tetragonal Ti2OsIr2Ge2 (space group I-42d)
functional: DD-RSH-CAM with spin-orbit coupling
theoretical band gap E_g: 0.70 eV

monoclinic CsNaBiS2 (space group Pc)
functional: r2SCAN+rVV10
magnetic moment: 0.00 μB/atom

orthorhombic AlB12C6N10 (space group Amm2)
functional: DFT-r2SCAN
theoretical density: 2.12 g/cc
decomposition energy ΔE_d (compound minus competing phases): 98 meV per atom
cohesion energy: 6.80 eV atom⁻¹

orthorhombic Sc7Si6S (space group Pmmn)
functional: DFT-r2SCAN
cell volume per atom: 18.0 Å^3/atom

tetragonal LuIr4B4 (space group I4_1/acd)
functional: DFT-r2SCAN
cell volume per atom: 11.8 Å^3/atom

tetragonal Ca7PbCu8O16 (space group P4/mmm), (001) facet
functional: DFT-r2SCAN
IP: 2.38 eV

rhombohedral Bi12In19IrO48 (space group R-3)
functional: HSEsol
theoretical direct band gap: 2.56 eV
theoretical E_g^SOC: 2.23 eV
theoretical density: 8.25 g/cc
decomposition energy ΔE_d (compound minus competing phases): 98 meV per atom

monoclinic Li3CuGa2Al2Ge8N16 (space group Pm)
functional: DFT-HSE06
theoretical direct band gap: 2.45 eV
theoretical E_g^SOC: 2.43 eV

hexagonal SbB3O6 (space group P6_3)
functional: DFT-HSE06
theoretical direct band gap: 5.27 eV

cubic Mn2NiSn (space group F-43m)
functional: DFT-r2SCAN
maximum atomic magnetic moment μ_max: 3.85 Bohr magnetons
μ_0M: 0.06 T
magnitude of the spin polarization at the Fermi level: 4 %
energy of the lowest non-ferromagnetic order relative to the ferromagnetic state: -234 meV per magnetic atom
measured: Mn2NiSn (alloy, Fm-3m): saturation moment per atom 0.7 μB (3 K, SQUID M(H) extrapolated from 7 T to zero field)

Ag5Bi4Se4S5 (space group I4/mmm), (101) surface
functional: r2SCAN+rVV10
work function Φ: 5.22 eV

orthorhombic Ba2In2Se5 (space group Pna2_1), (100) facet
functional: r2SCAN+rVV10
surface energy σ: 0.48 J/m²

monoclinic tantala (space group C2/m)
functional: DFT-r2SCAN
formation energy from the elements: -3.05 eV atom⁻¹
measured: Ta2O5 (phase not stated): formation enthalpy -2090 kJ/mol, or -3.09 eV/atom (298 K)

triclinic Ti6Sn4W3MoO32 (space group P1)
functional: r2SCAN+rVV10
B_0: 147 GPa

AgIn11Si12Se36 (space group C2)
functional: HSE06+D3
formation energy from the elements: -0.55 eV atom⁻¹

tetragonal ScFe2Si2 (space group I4/mmm), (105) facet
functional: DFT-r2SCAN
work function Φ: 3.95 eV

Sc5O7 (space group C2/m), (101) surface
functional: DFT-r2SCAN
work function Φ: 2.69 eV

cubic HgSn6As2 (space group Fd-3m)
functional: DFT-HSE06
theoretical direct band gap: 1.05 eV
theoretical E_g^SOC: 0.88 eV

Mg9In14GeS32 (space group Cmm2)
functional: DFT-r2SCAN
theoretical density: 3.90 g/cc
decomposition energy ΔE_d (compound minus competing phases): 27 meV per atom
cohesion energy: 3.67 eV atom⁻¹

orthorhombic iron monosilicide (space group Pnma), (101) facet
functional: DFT-r2SCAN
work function Φ: 4.87 eV

monoclinic KErSi2O6 (space group C2/c)
functional: DFT-r2SCAN
cell volume per atom: 12.9 Å^3/atom

rhombohedral KSr2Ca2N2ClF2 (space group R3m)
functional: DFT-r2SCAN
cell volume per atom: 18.9 Å^3/atom

AgIn8Ga7Al16O48 (space group P2), no spin
functional: DFT-HSE06
theoretical band gap E_g: 1.39 eV

rhombohedral GaAl(BO3)2 (space group R-3)
functional: r2SCAN+rVV10
magnetic moment: 0.00 μB/atom

orthorhombic BeGaAsTe (space group I2_12_12_1)
functional: r2SCAN+rVV10
cell volume per atom: 22.5 Å^3/atom

orthorhombic CaRuAl2 (space group Cmcm)
functional: r2SCANh
formation energy from the elements: -0.46 eV atom⁻¹

orthorhombic B3AsO6 (space group P2_12_12_1)
functional: r2SCAN+rVV10
formation energy from the elements: -2.21 eV atom⁻¹

orthorhombic Y2HfS5 (space group Pnma)
functional: an optimally tuned hybrid (PBE-based, with a spin-orbit correction)
offset of the lowest direct gap above the band gap, calculated with the optimally tuned hybrid: 0.00 eV

rhombohedral Ni5SiO7 (space group R3m)
functional: r2SCAN+U
maximum atomic magnetic moment μ_max: 1.72 Bohr magnetons
μ_0M: 0.10 T
energy of the lowest non-ferromagnetic order relative to the ferromagnetic state: -71 meV per magnetic atom

tetragonal beryllium silicon nitride (space group I-42d)
functional: DFT-r2SCAN
formation energy from the elements: -1.37 eV atom⁻¹

tetragonal Ni2Pd3Be3 (space group P4/mmm)
functional: DFT-r2SCAN
magnetic moment: 0.00 μB/atom

MgBeS2 (space group I-42d)
functional: DFT-r2SCAN
theoretical density: 2.23 g/cc
decomposition energy ΔE_d (compound minus competing phases): 63 meV per atom
cohesion energy: 4.24 eV atom⁻¹